Simulation summary

According to DFT (LDA), Magnéli phase W10O29 has a volume of 13.5 Å³/atom. In the lab, W10O29 (P2/m) shows a volume of 13.67 Å³/atom (diffraction).

At the QSGW level, Bi2Ba3TeO9 (space group P-3c1, trigonal) (at the r2SCAN geometry) shows a computed band gap of 4.51 eV.

At the PBE0 level, alpha-manganous sulfate shows a spin moment of Mn of 4.24 μB. Experiment gives it an ordered moment of 4.8 μB (for Mn, 4.2 K, neutron powder diffraction).

At the DFT (LDA) level, Li2SiO3 (dilithium metasilicate) (space group Cmc2_1, orthorhombic) shows a volume of 9.3 Å³/atom. Measurements on it find a volume of 9.83 Å³/atom (298 K, diffraction).